Q: What does DFT (PBE) give for the (11-20) surface plane of AlGaNAs (P3m1, No. 156) (7.0 Å slab)?
A: The ionization potential is 4.87 eV.

Q: What does DFT (PBEsol) give for a Sn-on-Ga substitution (site 1 of 3) in Ga₃In₂AsN₄ (P1, No. 1) (site fraction 1/9)?
A: The lattice constant a is 4.992 Å, the lattice constant b is 5.983 Å, the lattice constant c is 6.059 Å, the mean distance from the doped site to its 3 nearest neighbours is 2.133 Å and the change in volume per atom is 2.566 %.

Q: What does DFT (PBE) give for SnTiSi₈C₁₀ (Pm, No. 6) (remark: doubtful)?
A: The hole mass (harmonic mean over directions) is 0.659 m_e.

Task: estimate the DFT (PBE) result for the (110) surface plane of rock salt ZrN (Fm-3m, No. 225) (9.7 Å slab).
Answer: work function 2.62 eV
Experiment gives ZrN (Fm-3m) a work function of 3.9 eV.

Q: What does DFT (r2SCAN) give for a neutral Zr vacancy defect in AlWZrC (P-6m2, No. 187) (32-atom supercell, elemental reference states) (remark: doubtful: it includes the strain energy of another functional's geometry)?
A: The defect formation energy is 3.77 eV.

Q: What does DFT (PBEsol) give for the (11-20) surface plane of GeSi₅C₂ (R3m, No. 160) (4.9 Å slab)?
A: The work function is 4.91 eV.

Task: estimate the MACE-MPA-0 (machine-learned potential) result for AlN (F-43m).
Answer: volume 10.7 Å³ per atom
In the lab, AlN (P63mc) shows a volume of 10.43 Å³/atom (diffraction).

Task: estimate the optB88-vdW result for the (010) surface of ZrGeSi (Fdd2) (11.4 Å film).
Answer: calculated band gap 0.00 eV